According to DFT-PBEsol, ordered ZrTe<sub>0.25</sub>S<sub>0.75</sub> (#25) has a volume per atom of 19 Å³ per atom.

According to SevenNet-0 (machine-learned potential), V3Pd6ZnCd2 (Cmmm) (remark: doubtful: it relaxed to a cell whose proportions differ from the given one's by over 8%) has a volume per atom of 16 Å³ per atom.

At the DFT-PBEsol level, C (#227) shows a volume per atom of 6 Å³ per atom. In experiments on C (Fd-3m), the volume is 5.67 Å³/atom (293 K, diffraction).

At the HISS level, La<sub>3</sub>As<sub>2</sub>O (#71) shows a volume per atom of 25 Å³ per atom.

According to rVV10, CSe<sub>2</sub> (#15) has a volume per atom of 28 Å³ per atom.

At the DFT-HSE06 level, ZnAg<sub>2</sub>GeS<sub>4</sub> (#121) shows a volume per atom of 22 Å³ per atom.

According to DFT-r2SCAN, ordered NaBr<sub>0.25</sub>Cl<sub>0.75</sub> (#221) has a volume per atom of 23 Å³ per atom.

According to DFT-PBEsol, CoNiCu<sub>2</sub> (#123) has a volume per atom of 11 Å³ per atom.

According to AM05, BiInPd (#186) has a volume per atom of 24 Å³ per atom.

At the DFT-PBEsol level, Nb<sub>5</sub>WC<sub>6</sub> (#187) shows a volume per atom of 11 Å³ per atom.

According to TM, Ta2NbAu (P4/mmm) has a volume per atom of 18 Å³ per atom.

According to DFT (LDA), stannite CdAg<sub>2</sub>GeSe<sub>4</sub> has a volume per atom of 25 Å³ per atom.